First-principles data

compound  space group  system  functional  remark  result  measured
Hf2ReIr  Amm2, orthorhombic  -  r2SCAN  -  magnetic moment per atom 0.0 μ_B/atom  -
KGeTaO5  P2_1/c, monoclinic  -  r2SCAN  -  volume 15 Å3/atom  KGeTaO5 (Pna21): volume 15.31 Å³/atom (diffraction)
Rb5Ti4O6F9  Cm  -  r2SCAN  -  electron self-trapping energy 1.18 eV; self-trapped electron level depth 2.32 eV; electron self-trapping energy at a metal or metalloid site 1.18 eV  -
CuAsF6  C2/m, monoclinic  -  HSE06  -  calculated E_gap 1.1 eV  -
RbSc2B2O2  P-3m1, trigonal  -  r2SCAN  -  volume 13 Å3/atom  -
Pd2PtSe3  P4_2/mbc, tetragonal  -  HSE06  -  calculated smallest direct gap 1.04 eV  -
Rh4CuIn5 (2 1 0) surface  P4/m, tetragonal  -  RPBE  -  DFT (RPBE) adsorption energy for H* -0.21 eV  -
MgBeC  P4/nmm  -  r2SCAN+rVV10  -  magnetic moment per atom 0.0 μ_B/atom  -
Ba3LaCu4OSe4F3  P-1, triclinic  -  r2SCAN  -  K0 62 GPa  -
NiPtSi  Pnma, orthorhombic  -  r2SCAN  -  volume 13 Å3/atom  -
CoW31N48  Cm, monoclinic  -  r2SCAN  -  K0 277 GPa  -
Cs3Li2CuTe3  P-1  -  r2SCAN+rVV10  -  formation energy -1.1 eV atom⁻¹  -
PrCuAl3  I4mm, tetragonal  -  r2SCAN  4f moments left out  magnetic moment per atom 0.0 μ_B/atom  -
NaZr2N3  P-3m1, trigonal  -  r2SCAN  -  mass density 5.30 g cm⁻³; energy relative to the most stable decomposition products -115 meV per atom; cohesive energy per atom 6.07 eV atom⁻¹  -
ScTi4N4  I4/m, tetragonal  -  r2SCAN  -  mass density 4.94 g cm⁻³; energy relative to the most stable decomposition products 37 meV per atom; cohesive energy per atom 6.47 eV atom⁻¹; density of states at the Fermi level 0.32 per eV per atom  -
Mo3GaSi5  Pnma, orthorhombic  -  r2SCAN  -  volume 14 Å3/atom  -
L12 MgPt3  -  -  revTPSS  -  volume 15 Å3/atom  MgPt3 (P4/mmm): volume 14.00 Å³/atom (diffraction)
Hf3Si4SbTe  Cmcm, orthorhombic  -  r2SCAN  -  K0 110 GPa  -
Al4Sb3As  P-43m, cubic  -  a fit to the RPA's screening (on r2SCAN's bands)  -  range-separation parameter 1.14 Å⁻¹  -
Nd2HfN3 (10-12) surface  P-3m1, trigonal  -  r2SCAN  -  molecular NH3 adsorption energy (DFT, r2SCAN) -0.76 eV  -
Ac2NTe (1 0 0) surface  P4/nmm, tetragonal  -  r2SCAN  -  surface energy per unit area 0.5 J/m^2  -
Sr2La2Sc2GeSiO12 (01-18) surface  R3, rhombohedral  -  r2SCAN  -  surface energy per unit area 1.3 J/m^2  -
K5InMo4O16  C2/c, monoclinic  -  r2SCAN  -  formation energy -2.2 eV atom⁻¹  -
AlTiO3F  P4_2/m, tetragonal  -  r2SCAN  -  volume 10 Å3/atom  -
LuZr2NiPt2Sn2Bi (4 0 1) surface  C222_1, orthorhombic  no spin  r2SCAN  -  surface energy per unit area 1.7 J/m^2  -
CsKPbSnBr2Cl4  P-1, triclinic  -  r2SCAN+rVV10  -  magnetic moment per atom 0.0 μ_B/atom  -
CuSn2As3 (0 1 0) surface  Cc, monoclinic  -  r2SCAN+rVV10  -  work function φ 4.7 eV  -
Mo2CoGa3  P4_132, cubic  -  LDA  -  volume 13 Å3/atom  -
RuRh2  R-3m, rhombohedral  -  r2SCAN  -  elastic shear modulus 171 GPa; E-modulus 431 GPa  -
Ti12Pt2Au4C9  C2/m, monoclinic  -  r2SCAN  -  mass density 9.14 g cm⁻³; energy relative to the most stable decomposition products 32 meV per atom; cohesive energy per atom 6.40 eV atom⁻¹; density of states at the Fermi level 0.27 per eV per atom  -
NaTlSnO4  Pnma, orthorhombic  -  r2SCAN  -  mass density 7.38 g cm⁻³; energy relative to the most stable decomposition products 45 meV per atom; cohesive energy per atom 4.00 eV atom⁻¹  -
SnTe  Ama2  -  r2SCAN+rVV10  -  K0 24 GPa  SnTe (Fm-3m): bulk modulus 37.8 GPa (isotropic average of measured elastic constants)